Simulation summary

With r²SCAN, we obtain for SnSc₆As₂S₃ (space group C2/m) a volume of 19.9 Å³/atom.
With r²SCAN, we obtain for CdPH (space group Ama2) a volume of 18.5 Å³/atom.
With r²SCAN, we obtain for SnFeLa₃ (space group P4mm) a volume of 28.9 Å³/atom.
With r²SCAN, we obtain for PtMg₂Ca (space group Cmcm) a volume of 22.7 Å³/atom.
Calculations on Ir₃Rh₃Mg₂B₄ (space group Pm) with r²SCAN yield a volume of 12.5 Å³/atom.
With r²SCAN+rVV10, we obtain for Rb₃FrI₄ (space group Cmmm) a volume of 51.5 Å³/atom.
With r²SCAN+U+rVV10, we obtain for MnH2I5 (space group P1) a volume of 30.9 Å³/atom.
With r²SCAN, we obtain for AlAu₂Sc₃ (space group P4/mmm) a volume of 19.4 Å³/atom.
Calculations on C₁₁H₂₁N₃ (space group Cc) with r²SCAN+rVV10 yield a volume of 7.8 Å³/atom.
With r²SCAN+rVV10, we obtain for Sn₃CaTe₄ (space group I4/mmm) a volume of 32.0 Å³/atom.
With r²SCAN, we obtain for Zr₃Sc₂C₄ (space group C2/m) a volume of 14.6 Å³/atom.
With r²SCAN+rVV10, we obtain for RbMnPaSe3 (space group Cmcm) a volume of 28.4 Å³/atom.
Calculations on MgK₃H₅ (space group I4/mcm) with r²SCAN yield a volume of 18.6 Å³/atom.
With r²SCAN, we obtain for GdLiO₂ (space group P2₁/c) a volume of 13.6 Å³/atom.
Calculations on InZr₅Sc₂ (space group Amm2) with r²SCAN yield a volume of 23.3 Å³/atom.
With r²SCAN, we obtain for KIn5S8 (space group C2/m) a volume of 24.0 Å³/atom.
Calculations on MgCu₂K₃F₉ (space group P4/mmm) with r²SCAN yield a volume of 12.8 Å³/atom.
With r²SCAN, we obtain for LaPtAsO (space group P4/nmm) a volume of 18.8 Å³/atom.
With r²SCAN+U, we obtain for MnRbP₃O₉ (space group R3) a volume of 16.4 Å³/atom.
Calculations on C10H14O2 (space group P21) with r²SCAN+rVV10 yield a volume of 8.4 Å³/atom.
Calculations on NaCsSiH₆ (space group P312) with r²SCAN yield a volume of 16.1 Å³/atom.
With r²SCAN+U, we obtain for VAlSr₂O₅ (space group Ima2) a volume of 13.1 Å³/atom.
Calculations on CuPd₂W (space group P4/mmm) with r²SCAN yield a volume of 14.2 Å³/atom.
Calculations on NbLaBa₂O₆ (space group P2₁/c) with r²SCAN yield a volume of 16.2 Å³/atom. When NbLaBa2O6 (C2/m) is measured, the volume is 15.61 Å³/atom (300 K, diffraction).
Calculations on Ba2MgGa3Al4 (space group P-4m2) with r²SCAN yield a volume of 23.5 Å³/atom.
Calculations on C₁₃H₁₀N₂O₄ (space group P2₁) with r²SCAN+rVV10 yield a volume of 9.5 Å³/atom.
With r²SCAN, we obtain for Zn₃Pt₁₂Nb (space group P4/mmm) a volume of 15.0 Å³/atom.
With r²SCAN, we obtain for AlAgCa (space group P6̄m2) a volume of 22.9 Å³/atom.
Calculations on NpPbTlBr₆ (space group P3̄1c) with r²SCAN+U yield a volume of 39.9 Å³/atom.
Calculations on LaCo2Ni (space group R3m) with r²SCAN yield a volume of 17.6 Å³/atom.
Calculations on SnCdGe₂Cl₈ (space group P1̄) with r²SCAN+rVV10 yield a volume of 27.1 Å³/atom.
Calculations on EuSi₆ (space group Cmcm) with r²SCAN yield a volume of 18.8 Å³/atom.